When trigonal HfSnSe2Te2 (space group P3m1) is calculated with LDA, the volume is 26.8 Å³/atom.

We ran MS-B86bl on tetragonal Mn2Bi (space group P4/nmm) (remark: not the ground state; doubtful) and found that its volume is 19.6 Å³/atom.

When monoclinic Rb2BaCd2O4 (space group C2/m) is calculated with MACE-MPA-0+D3(BJ) (machine-learned potential), the volume is 21.6 Å³/atom.

When TaNbCo3Ag (space group R3m) is calculated with vdW-DF2, the volume is 15.1 Å³/atom.

Experimentally, BN (P63/mmc) at ambient pressure has a volume of 9.04 Å³/atom (diffraction). We ran rev-vdW-DF2 on hexagonal BN (at 6 GPa) and found that its volume is 8.0 Å³/atom.

We ran TM on orthorhombic Hf2CoN (space group Cmcm) and found that its volume is 13.6 Å³/atom.

When IrCuGa4 (space group P4/mmm) is calculated with BLYP, the volume is 18.5 Å³/atom.

When trigonal InSnTe3 (space group P-31m) is calculated with r2SCAN+D3(BJ), the volume is 34.5 Å³/atom.

We ran r²SCAN on trigonal ScIn2N3 (space group P-3m1) (-1% biaxial strain in the (0001) plane) and found that its volume is 12.1 Å³/atom.

When hexagonal ZrNbSiC (space group P63mc) is calculated with r²SCAN, the volume is 14.9 Å³/atom.

We ran GGA-PBEsol on orthorhombic Ba4Li3AgAs4 (space group Imm2) and found that its volume is 26.4 Å³/atom.

We ran HSEsol on BaY (space group P-6m2) and found that its volume is 41.5 Å³/atom.